Computed values

Formula  Symmetry  Theory  Computed bandgap energy [eV]  experimental value
alpha-GeTe  R3m  WC  0.43  band gap = 0.6 eV (distorted rock salt)
Na2 P1 Se4 Tl1  I-42m  DFT-HSE06  2.78  -